Within DFT (PBEsol), NaIrTe2 (space group R3m) is found to have an average electron effective mass of 0.20 m₀.
GaPdSc (space group Cmcm, orthorhombic) was studied in OFR2, where its density of states within about 0.2 eV of the Fermi energy equals 0.435 states/eV per atom.
Within DFT (r2SCAN), Sc2LaS3 (space group P-3m1, trigonal) is found to have a density of states within about 0.2 eV of the Fermi energy of 0.516 states/eV per atom, a direction-averaged Drude plasma frequency of 5.268 eV, a basal-plane Drude plasma energy ħω_p of 5.100 eV, a free-carrier plasma energy in the c direction of 5.590 eV, a (ρλ)_avg over directions of 12.03 10⁻¹⁶ Ω m² and a (ρλ)_ab of 12.58 10⁻¹⁶ Ω m².
Experimentally, Co2Si (Pnma) has a volume of 10.89 Å³/atom (diffraction). Co2Si (space group Fm-3m, cubic) was studied in MS-B86bl, where its cell volume per atom equals 11.9 Å3/atom.
PbNb2GaSb2 (space group P-4m2) was studied in PET-OMat-S (machine-learned potential), where its softest optical mode frequency at q = 0 (negative if unstable) equals 72.32 1/cm.
Within DFT-LDA, In2Mg2Se5 (space group P-3m1, trigonal) is found to have a harmonic mean of the directional hole effective masses of 0.366 m₀.
GaCoZnSc (space group F-43m, cubic) was studied in WC, where its density of states within about 0.2 eV of the Fermi energy equals 0.712 states/eV per atom and its average band velocity magnitude at EF equals 3.509 10⁵ m/s.
Within DD-r2SCANH, MgBaCs2I2Br4 (space group I4/mmm, tetragonal) is found to have a calculated lowest direct bandgap of 6.487 eV.
CoMnLa2Si6 (space group Amm2, orthorhombic) (-0.75% isotropic strain within the (001) plane) was studied in DFT-LDA, where its density of states within about 0.2 eV of the Fermi energy equals 0.434 states/eV per atom.
HgIn2Te3Se (space group Cm) was studied in DFT (r2SCAN), where its average electron effective mass equals 0.11 m₀.
Within DFT (PBEsol), SnAgAu2 (space group P4/mmm, tetragonal) is found to have a K0 of 116 GPa.
Within r2SCAN+D3(BJ), Ga2Se2S (space group Cm) (-4.5% biaxial strain in the (100) plane, other dimensions held) (remark: without LO-TO splitting) is found to have a top zone-centre optical mode of 374 1/cm.
Ni2SrBaSi2 (space group Imma, orthorhombic) was studied in DFT (r2SCAN), where its enthalpy of formation equals -0.52 eV atom⁻¹.
Within hybrid DFT (HSE06), In2ZnS2Se2 (space group P1, triclinic) (at 4 GPa) is found to have a calculated band gap Eg of 2.26 eV.
Within HSE06+D3(BJ), Mo3WSe4Te4 (space group P3m1, trigonal) (applied [1-100]–[11-20] shear of +1.12%) is found to have a calculated lowest direct bandgap of 0.792 eV.
MoS3 (space group P63) was studied in PBEsol+DMFT, where its largest long-lived d-shell local moment in the paramagnetic state equals 0.058 Bohr magnetons and its maximum instantaneous local moment of a d shell equals 1.748 Bohr magnetons.
NiSc2Sb (space group Amm2, orthorhombic) was studied in DFT (r2SCAN), where its cell volume per atom equals 20.1 Å3/atom.
ZnHgCd2S4 (space group R3m, rhombohedral) (+3% [1-100] uniaxial strain) was studied in vdW-DF-C09, where its cell volume per atom equals 24.0 Å3/atom.
Experiment gives C (diamond, Fd-3m) at ambient pressure a highest zone-centre phonon of 1332 cm⁻¹ (single crystal, Raman). Within optB88-vdW, rhombohedral graphite (C) (space group R-3m, rhombohedral) (at 3 GPa) (remark: doubtful: the k-mesh, or the interpolation on it, may be too coarse; without LO-TO splitting) is found to have a top zone-centre optical mode of 1555 1/cm.
K4PdP2S8 (space group P-1) was studied in DFT-LDA (remark: doubtful: it includes the strain energy of another functional's geometry), where its enthalpy of formation equals -0.92 eV atom⁻¹.
Within MS-B86bl, Ga2SbAs (space group Cm, monoclinic) (remark: doubtful: it includes the strain energy of another functional's geometry) is found to have a GaSb–GaAs mixing energy (R-3m endmembers as reference) of 10.97 meV atom⁻¹.
In the lab, HfS2 (P-3m1) shows a band gap of 1.96 eV (n-type). Within r2SCANh, 1T-HfS2 (space group P-3m1) (-0.75% uniaxial strain along [11-20]) is found to have a calculated band gap Eg of 1.87 eV.
CuNi7 (space group Fm-3m, cubic) was studied in optB88-vdW, where its density of states within about 0.2 eV of the Fermi energy equals 1.417 states/eV per atom, its spin polarization P close to the Fermi level equals -72.31 % and its largest single-site spin moment (m_max) equals 0.577 Bohr magnetons.
AlGa5P2As4 (space group R3, rhombohedral) (+3.6% [1-100] uniaxial strain) was studied in SevenNet-0 (machine-learned potential), where its softest optical mode frequency at q = 0 (negative if unstable) equals 74.20 1/cm.